trigonal TaNbWRu9 (P3m1)
functional: DFT (PBEsol)
calculated VBM–CBM gap: 0.00 eV

zinc-blende GaP (F-43m), (110) surface, 5.8 Å film
functional: HSE06@PBE
calculated VBM–CBM gap: 1.10 eV
lab value: GaP (F-43m): band gap = 2.3 eV (p-type)

rhombohedral Y2Ni2BiSb (R3m)
functional: PBE+U
calculated VBM–CBM gap: 0.00 eV

orthorhombic GaAl2As3 (Imm2), (100) face, 6.1-Å-thick slab
functional: HSE06@PBE
calculated VBM–CBM gap: 0.96 eV

alpha-quartz germanium(IV) oxide, (0001) face, 5.7-Å-thick slab
functional: PBE0@PBE
calculated VBM–CBM gap: 4.38 eV
lab value: bulk GeO2 (hexagonal, quartz type, P3121): band gap = 6.6 eV

rhombohedral dibismuth tritelluride (R-3m), isolated sheet, 3-layer slab
functional: r2SCAN+D3(BJ)
calculated VBM–CBM gap: 0.64 eV
lab value: Bi2Te3 (rhombohedral tetradymite, R-3m): band gap = 0.14 eV (film, 10 layers, 300 K, ARPES)

rhombohedral BaCeO2F2 (R3m), (11-20) face, 4.1-Å-thick slab
functional: DFT (PBE)
calculated VBM–CBM gap: 2.14 eV

monoclinic GaB5As6 (Cm)
functional: DFT (PBEsol)
calculated VBM–CBM gap: 0.43 eV

rhombohedral TlBiSeTe (R3m)
functional: DFT (r2SCAN)
calculated VBM–CBM gap: 0.43 eV

trigonal SnSSe (P3m1), isolated sheet, 3-layer slab
functional: revPBE+D3(BJ)
calculated VBM–CBM gap: 0.80 eV
lab value: SnSSe (alloy, P-3m1): band gap = 1.59 eV (nanostructure, diffuse reflectance)

rhombohedral InSbSeTe2 (R3m), isolated sheet, 2-layer slab
functional: DFT-LDA
calculated VBM–CBM gap: 0.17 eV

C54 titanium digermanide (Fddd), (010) face, 13.0-Å-thick slab
functional: DFT (r2SCAN)
calculated VBM–CBM gap: 0.00 eV
lab value: bulk TiGe2 (Fddd): band gap = 0 eV (metallic, no gap)

monoclinic Al6P4SbAs (Cm), (010) face, 17.9-Å-thick slab
functional: DFT (PBEsol)
calculated VBM–CBM gap: 0.51 eV

Ni2InBi (Pmn21), (100) surface, 4.1 Å film
functional: DFT (PBE)
calculated VBM–CBM gap: 0.00 eV

alpha-gallium mononitride
functional: HSE06@PBE
calculated VBM–CBM gap: 3.21 eV
lab value: band gap = 3.51 eV (wurtzite, 2 K)

hafnium(IV) oxide, slab cut parallel to the (101) plane, slab thickness of about 9 Å
functional: HSE06@PBE
calculated VBM–CBM gap: 6.20 eV

monoclinic In2SeS (Pm)
functional: DFT-LDA
calculated VBM–CBM gap: 0.44 eV

orthorhombic BaSrZrTiO6 (Pmmm)
functional: DFT (PBE)
calculated VBM–CBM gap: 2.28 eV

BaZrO3 (I4/mcm), (100) surface, 6.0 Å film
functional: r2SCAN+D3(BJ)-ATM
calculated VBM–CBM gap: 4.08 eV
lab value: bulk BaZrO3 (perovskite, Pm-3m): band gap = 5.0 eV (powder, optical spectroscopy)

monoclinic CdHg2ZnS4 (Cm), (010) face, 8.2-Å-thick slab
functional: HSE06@PBE
calculated VBM–CBM gap: 2.07 eV

monoclinic elemental sulfur (C2)
functional: HSE06@PBE
calculated VBM–CBM gap: 2.74 eV
lab value: S (native sulfur, Fddd): band gap = 2.6 eV (approximate)

monoclinic Ga2Al2SiO8 (C2/m)
functional: PBE0
calculated VBM–CBM gap: 6.25 eV

orthorhombic B3N2P (Imm2), (100) face, 5.5-Å-thick slab
functional: HSE06@PBE
calculated VBM–CBM gap: 2.76 eV

orthorhombic Rb2Pd3Se4 (Fddd), (010) face, 5.7-Å-thick slab
functional: DFT (r2SCAN)
remark: doubtful: the gap is so narrow that the bands may be crossed or inverted
calculated VBM–CBM gap: 0.05 eV

cubic yttrium platinum bismuth (F-43m), (110) face, 11.9-Å-thick slab
functional: hybrid DFT (HSE06)
remark: doubtful: the step to a band edge, which was taken from another method's bands, may not hold here
calculated VBM–CBM gap: 0.16 eV

monoclinic Zn3Si2GeN6 (C2/m)
functional: HSE06@PBE
calculated VBM–CBM gap: 2.82 eV

trigonal MgCdZnTe3 (P3m1), (11-20) face, 6.8-Å-thick slab
functional: HSE06@PBE
calculated VBM–CBM gap: 2.52 eV

rutile-type silicon(IV) oxide, (100) face, 6.3-Å-thick slab
functional: HSE06@PBE
calculated VBM–CBM gap: 6.61 eV
lab value: bulk SiO2 (P42/mnm): optical gap = 8.75 eV (single crystal, 290 K, optical absorption threshold)

orthorhombic Nb3V2N5 (Amm2)
functional: DFT (PBE)
calculated VBM–CBM gap: 0.00 eV

Al3Ga5Te2Se3S3 (P3m1)
functional: HSE06@PBE
calculated VBM–CBM gap: 1.26 eV

monoclinic Ga4Se3S (Cm), isolated sheet, 2-layer slab
functional: HSE06@PBE
calculated VBM–CBM gap: 2.49 eV

tetragonal KLaZr2O6 (P4/mmm)
functional: PBE0+D3(BJ)-ATM
calculated VBM–CBM gap: 5.26 eV